Simulation summary

r2SCAN meta-GGA predicts that tetragonal Ti3Fe2Ni [No. 123] has a K_0 of 145 GPa. r2SCAN meta-GGA gives tetragonal ScZrRh6 [No. 123] a K_0 of 217 GPa. r2SCAN meta-GGA predicts that rhombohedral HfNb3Co8 [No. 160] has a K_0 of 201 GPa. r2SCAN meta-GGA gives cubic Tb4FeGa6Ge6 [No. 229] a K_0 of 83 GPa. r2SCAN meta-GGA gives orthorhombic HfGe [No. 62] a K_0 of 137 GPa. r2SCAN+U predicts that MgCo2SbO6 [R3] has a K_0 of 177 GPa. r2SCAN meta-GGA gives K2PbP4O12 [I-4] a K_0 of 29 GPa. r2SCAN meta-GGA gives hexagonal Y3Mg3PdGa2 [No. 189] a K_0 of 68 GPa. r2SCAN meta-GGA predicts that cubic MgPdAgZn [No. 216] has a K_0 of 108 GPa. r2SCAN meta-GGA predicts that hexagonal Ir6Sn5B2 [No. 189] has a K_0 of 193 GPa. r2SCAN meta-GGA predicts that orthorhombic SmCoC2 [No. 38] has a K_0 of 174 GPa. r2SCAN meta-GGA predicts that orthorhombic ordered Ba0.5Sr0.5Mg5 [No. 47] has a K_0 of 30 GPa. r2SCAN meta-GGA gives MgTa2O6 [P42/mnm] a K_0 of 194 GPa. When it is measured, the bulk modulus is 205.8 GPa (powder, high-pressure synchrotron X-ray diffraction). r2SCAN+U gives monoclinic BaMo3(BO3)4 [No. 5] a K_0 of 154 GPa. r2SCAN meta-GGA gives MgTiAuZn [F-43m] a K_0 of 112 GPa. r2SCAN meta-GGA gives γ-Au5Zn8 [I-43m] a K_0 of 126 GPa. r2SCAN meta-GGA predicts that tetragonal CaMg4Au2 [No. 136] has a K_0 of 56 GPa. r2SCAN+rVV10 gives monoclinic Ba2P3 [No. 14] a K_0 of 40 GPa. r2SCAN+rVV10 gives triclinic C24H14O4 [No. 2] a K_0 of 14 GPa. r2SCAN+U gives hexagonal Fe3(BO3)F3 [No. 176] a K_0 of 103 GPa. r2SCAN meta-GGA gives monoclinic Li2Ba3V2O7Cl4 [No. 12] a K_0 of 50 GPa. r2SCAN meta-GGA predicts that tetragonal HfCoGa5 [No. 123] has a K_0 of 122 GPa. r2SCAN meta-GGA gives tetragonal Yb2Au2Pb [No. 127] a K_0 of 66 GPa. r2SCAN+U predicts that rhombohedral CrSb3(PO4)6 [No. 146] has a K_0 of 72 GPa. r2SCAN meta-GGA gives tetragonal Sr2Zn3InSn4 [No. 115] a K_0 of 50 GPa. r2SCAN meta-GGA predicts that tetragonal V5Ga3 [No. 119] has a K_0 of 171 GPa. r2SCAN meta-GGA gives monoclinic Hf2Al6Si [No. 12] a K_0 of 106 GPa. r2SCAN+U gives monoclinic MnTiV4O12 [No. 5] a K_0 of 52 GPa. r2SCAN meta-GGA gives orthorhombic VRuRh4 [No. 65] a K_0 of 280 GPa. r2SCAN meta-GGA gives orthorhombic ordered SrSn0.5Ge0.5 [No. 38] a K_0 of 39 GPa. r2SCAN meta-GGA predicts that LaMg2Cu2 [C2/m] has a K_0 of 56 GPa. r2SCAN meta-GGA gives tetragonal ScWIr6 [No. 123] a K_0 of 317 GPa.